[r²SCAN+rVV10] Al2Cr4Cs3F21 (Cmcm): formation energy = -3.35 eV/atom
[r²SCAN+rVV10] YCuTi2S6 (R-3): cell volume per atom = 19.6 Å³ per atom
[r2SCAN] RbDySe2 (R-3m): cell volume per atom = 30.6 Å³ per atom
[r2SCAN] Cu3Zr5 (P6_3/mcm): cell volume per atom = 18.8 Å³ per atom
[HSE06] KNa2P3Zn3 (P6_3/mmc): theoretical energy gap = 1.83 eV
[HSE06] K2LaNaP2 (Ibam): theoretical energy gap = 1.85 eV
[rev-vdW-DF2] BiScTe3 (R3m): net magnetic moment μ = 0.00 μB per atom
[HSEsol] Cs2PdI2Br4 (P4/mmm), no spin: cell volume per atom = 35.9 Å³ per atom [expt.: Cs2PdI2Br4 (I4/mmm): volume 36.38 Å³/atom (diffraction)]
[r2SCAN] CaRhBi (Pnma), metal: Ca: reductive stability limit versus calcium metal = 0.67 V, first-step Ca uptake capacity = 51 mAh/g, oxidative stability limit versus calcium = 0.78 V, gravimetric capacity from calcium released in the initial oxidation step = 152 mAh/g
[r2SCAN] AlMo2Nb (P4_2/mmc): cell volume per atom = 15.8 Å³ per atom
[PBE] CePtSi (I4_1md): cell volume per atom = 21.0 Å³ per atom
[r²SCAN+rVV10] Cs3Sn3Bi (R3c): theoretical energy gap = 1.32 eV
[r2SCAN] F6MnPd (R-3) (remark: the magnetic order is undecided): highest magnetic moment on any atom = 2.37 Bohr magnetons, μ0M = 0.12 T, min(E_non-FM) − EFM = -16 meV per magnetic atom
[r2SCAN] As2K2Ni (Cmcm): cell volume per atom = 26.4 Å³ per atom [expt.: volume 26.32 Å³/atom (diffraction)]
[r2SCAN] C3MnNTi3 (Pm-3m): formation energy = -0.92 eV/atom
[r2SCAN] Gd5O16Rb17 (P-1): crystallographic density Dx = 4.42 g/cm3, energy above the lowest-energy combination of other phases = 9 meV atom⁻¹, cohesive energy Ec = 4.06 eV/atom
[LDA] Al2BeC2 (Pnma), compare: mixture: theoretical LDA band gap = 0.38 eV
[HSE06] AgF3 (C2/c): net magnetic moment μ = 0.00 μB per atom
[r²SCAN+rVV10] Fe2O3·5H2O (C2): highest magnetic moment on any atom = 3.61 Bohr magnetons, μ0M = 0.00 T, min(E_non-FM) − EFM = -303 meV per magnetic atom
[r2SCAN] NaO6VW (P-3): energy above the lowest-energy combination of other phases = 38 meV atom⁻¹
[r²SCAN+rVV10] S4W (Cm): crystallographic density Dx = 5.00 g/cm3, energy above the lowest-energy combination of other phases = 47 meV atom⁻¹, cohesive energy Ec = 4.64 eV/atom
[r2SCAN] K2MgBeF6 (Fm-3m): crystallographic density Dx = 3.36 g/cm3, energy above the lowest-energy combination of other phases = 124 meV atom⁻¹, cohesive energy Ec = 4.61 eV/atom
[an optimally tuned hybrid with spin-orbit coupling] rubidium telluride (R-3): theoretical energy gap = 3.06 eV [expt.: Rb2Te (phase not stated): band gap 3.3 eV]
[r2SCAN] Cu3O2Tl (P-3m1): theoretical energy gap = 0.52 eV